When a (0 1 0)-oriented surface of Cu2CdSiS3Se in No. 8 (d_slab = 15.5 Å) is calculated with DFT (PBEsol), the calculated bandgap energy is 1.26 eV. We ran MACE-MPA-0 (machine-learned potential) on Bi3CuSiSe7 in No. 173 and found that its formation energy is -0.34 eV per atom. We ran DFT (PBEsol) on Co5NiAl6 in No. 10 and found that its cell volume per atom is 11.3 A^3/atom. We ran WC on a neutral H_{i} center in vacancy-ordered double perovskite Rb2HfCl6 (supercell size: 36 atoms, reference: pure elements) (remark: doubtful: it includes the strain energy of another functional's geometry) and found that its defect formation energy is 2.52 eV. We ran r2SCAN+SOC on a (1 0 0)-oriented surface of SrSnS2F in No. 129 (d_slab = 7.8 Å) and found that its conduction band minimum below the vacuum level is 4.17 eV. We ran WC on a neutral O vacancy (site 1 of 3) in Sr2CaNbO6 in P21/c (40-atom cell) and found that its DOS within ~0.4 eV of EF is 0.730 states/eV per atom. We ran optB88-vdW on an Au_{Pt} center in HfRhPtZn in No. 119 (substituted fraction x = 1/8) and found that its DOS within ~0.4 eV of EF is 0.319 states/eV per atom. We ran HSE06 hybrid DFT on Ba2TiSnO6 in No. 225 and found that its bulk modulus B is 173 GPa. When TiRuNiAl in F-43m is calculated with rev-vdW-DF2, the DOS within ~0.4 eV of EF is 0.699 states/eV per atom. When CoAg2Al2 in Fmmm is calculated with DFT (PBEsol), the calculated density is 7.226 g/cm3, the average nearest-neighbor distance is 2.735 angstrom and the mean Ag–neighbor distance (12 nearest neighbors) is 2.760 angstrom. When a Ti_{Sn} center in Cu3Au-type Pt3Sn (substituted fraction x = 1/8) is calculated with HSE06 hybrid DFT, the DOS within ~0.4 eV of EF is 0.241 states/eV per atom. When Hg substituting for Al in MgAl2O4 in Cmcm (1 in 12) is calculated with HSE06 hybrid DFT, the calculated max. energy gap near EF is 3.995 eV, the calculated gap between the highest occupied and lowest unoccupied levels is 1.204 eV, the total spin moment per cell is 1 μB and the max. atomic spin moment ms is 0.266 μB. When PbSbO2I in No. 63 is calculated with HISS, the average electron effective mass is 0.33 m0. When a (11-20)-oriented surface of InAl2NAs2 in No. 156 (d_slab = 7.7 Å) is calculated with N12-SX, the calculated minimum vertical band gap is 1.725 eV. We ran HSE06 hybrid DFT on a neutral O_{i} center in Ti8C4N3O in No. 166 (32-atom supercell) and found that its DOS within ~0.4 eV of EF is 0.253 states/eV per atom. When a neutral Vac_{Zn} center (4-fold site) in Sr2Ag4Zn3In in No. 115 (supercell size: 30 atoms, reference: pure elements) is calculated with rev-vdW-DF2 (remark: doubtful: it includes the strain energy of another functional's geometry), the defect formation energy is 0.78 eV. When Ba2AuSe in No. 59 is calculated with DFT-LDA, the DOS within ~0.2 eV of EF is 0.451 states/eV per atom. When a (1 0 0)-oriented surface of Pd4Au5 in No. 139 (d_slab = 17.0 Å) is calculated with HSE06 hybrid DFT (remark: doubtful: it includes the strain energy of another functional's geometry), the surface energy σ is 1.38 J/m². We ran r2SCAN meta-GGA on a (1 1 0)-oriented surface of TiNb4Mo5 in No. 123 (d_slab = 9.0 Å) and found that its workfunction is 4.50 eV. We ran PBEsol+DMFT on a Ta_{Ge} center in MnGaGe in No. 129 (substituted fraction x = 1/8) and found that its maximum PM-phase persistent d-shell moment is 2.633 μB and its largest instantaneous d-shell magnetic moment is 3.045 μB. We ran HSE06 hybrid DFT on YVO4 in I41/amd and found that its cell volume per atom is 13.3 A^3/atom. When it is measured, the volume is 13.28 Å³/atom (diffraction). When a sheet of H2HgNCl in Pmma (2 layers) is calculated with HSE06+D3, the ionisation energy is 8.61 eV. When Bi2Sb2SeTe5 in No. 10 is calculated with r2SCAN+D3(BJ), the calculated bandgap energy is 0.32 eV. We ran DFT (PBEsol) on the (010) surface of Y3RhPd2In2Sn in Amm2 (6.6 Å film) and found that its DOS within ~0.2 eV of EF is 0.933 states/eV per atom.